Calculations on Ba<sub>2</sub>Cd<sub>2</sub>As<sub>2</sub>S (#166) with r²SCAN+rVV10 yield a volume per atom of 28.8 Å^3/atom.

With DFT-r2SCAN, we obtain for Y<sub>3</sub>ScO<sub>6</sub> (#206) a volume per atom of 14.2 Å^3/atom.

Calculations on CaGa2Te4 (R-3m) with HSE06+D3 yield a volume per atom of 31.0 Å^3/atom.

Calculations on orthorhombic CuGeO<sub>3</sub> (#51) with DFT-r2SCAN yield a volume per atom of 12.2 Å^3/atom. When CuGeO3 (Pmma) is measured, the volume is 11.95 Å³/atom (diffraction).

With DFT-r2SCAN, we obtain for Ta<sub>3</sub>Ru<sub>8</sub>Al<sub>6</sub>Si (#65) a volume per atom of 14.2 Å^3/atom.

Calculations on CaSnSe2 (I41/amd) with r²SCAN+rVV10 yield a volume per atom of 26.6 Å^3/atom.

Calculations on MoTeS (#58) with r²SCAN+rVV10 yield a volume per atom of 21.7 Å^3/atom.

With DFT-HSE06, we obtain for Rb<sub>2</sub>LaTi<sub>2</sub>O<sub>6</sub>F (#139) a volume per atom of 14.4 Å^3/atom.

With DFT-r2SCAN, we obtain for La<sub>3</sub>Rh<sub>2</sub>O<sub>7</sub> (#36) a volume per atom of 13.8 Å^3/atom.

Calculations on TaN (P63/mmc) with DFT-r2SCAN yield a volume per atom of 10.7 Å^3/atom. In the lab, TaN (P6/mmm) shows a volume of 11.31 Å³/atom (diffraction).

Calculations on KCu<sub>3</sub>Ni<sub>3</sub>Sc(P<sub>2</sub>O<sub>7</sub>)<sub>4</sub> (#3) with r²SCAN+U yield a volume per atom of 11.1 Å^3/atom.

With r²SCAN+rVV10, we obtain for Ba<sub>3</sub>BiO<sub>5</sub> (#5) a volume per atom of 19.5 Å^3/atom.

With DFT-r2SCAN, we obtain for Mg<sub>4</sub>NiRh<sub>6</sub>As<sub>6</sub> (#229) a volume per atom of 15.4 Å^3/atom.

Calculations on BiInO3 (P-3) with vdW-DF3-opt2 yield a volume per atom of 14.2 Å^3/atom. Experimentally, BiInO3 (Pna21) has a volume of 13.99 Å³/atom (diffraction).

Calculations on MnSi<sub>2</sub> (#139) with DFT-PBEsol yield a volume per atom of 11.5 Å^3/atom.

Calculations on FeNi<sub>2</sub>Zn (#123) with DFT-r2SCAN yield a volume per atom of 11.5 Å^3/atom.